Calculated properties

According to r2SCAN+D3(BJ), GaAl2N3 (P3m1) (+3% uniaxial strain along [0001], other dimensions held) has an average electron effective mass of 0.25 m₀.
According to CHGNet 0.3.0 (machine-learned potential), MnTa (Pmmn) (remark: not the ground state; doubtful: it relaxed to a cell whose proportions differ from the given one's by over 8%) has an average volume per atom of 15.1 A^3/atom.
According to DFT (LDA), Si-II has an average volume per atom of 14.9 A^3/atom. In the lab, Si (Fd-3m) shows a volume of 20.02 Å³/atom (300 K, diffraction).
At the MACE-MPA-0 (machine-learned potential) level, ordered In0.25Ga0.75As0.75P0.25 (Amm2) shows an average volume per atom of 24.5 A^3/atom.
According to DFT-PBEsol, ordered Ba0.5Sr0.5HfO3 (Fm-3m) (+3% equibiaxial strain in (001)) has an average volume per atom of 14.8 A^3/atom.
At the HSE03 level, ordered PbZr0.5Ti0.5O3 (Imm2) (shear strain of +2.25% between the [001] and [010] directions) shows a calculated direct band gap of 3.977 eV.
According to SevenNet-0 (machine-learned potential), TiTaAl2 (Pmmm) has a B0 of 143 GPa.
According to PET-OMat-S (machine-learned potential), Co3PdNi3 (R3) has an average volume per atom of 11.5 A^3/atom.
According to PET-MAD-S 1.6 (machine-learned potential), Al2ScIn3N6 (C2) has a min. optical phonon freq. at Γ (imag. as negative) of -175.9 1/cm.
At the DFT-r2SCAN level, NaBaHfBiO6 (F-43m) (-1.5% axial strain in the [110] direction) (remark: doubtful) shows a harmonic average of the effective mass of holes over crystal directions of 1.472 m₀.
At the DFT-PBE level, Fe7Co6Ni (P2/m) (+1% equibiaxial strain in (001)) shows a magnetic moment of 2.20 μB/atom.
At the DFT-r2SCAN level, TaTe4 (P4/mcc) shows an a of 6.625 Å, a cell length c of 6.923 Å, a D_calc of 7.556 g/cc and a mean nearest-neighbour distance of 2.892 Å. In the lab, TaTe4 (P4/mcc) shows a = 6.51, c = 6.81 Å (powder X-ray diffraction).